{"compound": "BaLaAlO4", "space_group": "I4mm", "method": "PET-OMat-S (machine-learned potential)", "remark": "without LO-TO splitting", "maximum zone-center phonon frequency (no LO-TO splitting) [cm⁻¹]": 560}
{"compound": "K2CeCu2S4", "space_group": "C2/m", "method": "HSE06 hybrid DFT", "calculated minimum direct band gap [eV]": 1.733}
{"compound": "Cu4Sn2BiSb", "space_group": "No. 22", "method": "DFT (PBEsol)", "remark": "doubtful: the cell's symmetry or starting geometry may have kept it from a lower structure", "enthalpy of formation [eV per atom]": 0.2}
{"compound": "ZnAl4As4Se", "space_group": "No. 160", "method": "MS2", "effective mass of electrons [mₑ]": 0.35}
{"compound": "CaPb3Ge2O8", "space_group": "No. 5", "system": "-1% uniaxial strain along [010]", "method": "HSE06 hybrid DFT", "effective mass of electrons [mₑ]": 1.22}
{"compound": "Sr2Ca4SeTe5", "space_group": "C2/m", "system": "+2% uniaxial strain along [010]", "method": "HSE06 hybrid DFT", "V/N [Å3/atom]": 33}
{"compound": "GeSi4C5", "space_group": "No. 8", "method": "GFN1-xTB (tight binding)", "effective mass of electrons [mₑ]": 0.41}
{"compound": "Ti4FeAl2O", "space_group": "No. 164", "method": "HSE06 hybrid DFT", "near-Fermi-level density of states (DOS, window half-width ≈ 0.2 eV) [states/eV per atom]": 0.370}
{"compound": "LiTlO", "space_group": "No. 59", "method": "AM05", "effective mass of electrons [mₑ]": 0.44}
{"compound": "Bi4STe5", "space_group": "No. 8", "method": "r2SCAN+D3(BJ)", "calculated bandgap energy [eV]": 0.7}
{"compound": "Ag2LiSbSe4", "space_group": "No. 121", "method": "r2SCAN meta-GGA", "remark": "without LO-TO splitting", "maximum zone-center phonon frequency (no LO-TO splitting) [cm⁻¹]": 303}
{"compound": "greenockite (CdS)", "observed": "volume 25.12 Å³/atom (diffraction)", "method": "optB86b-vdW", "V/N [Å3/atom]": 25}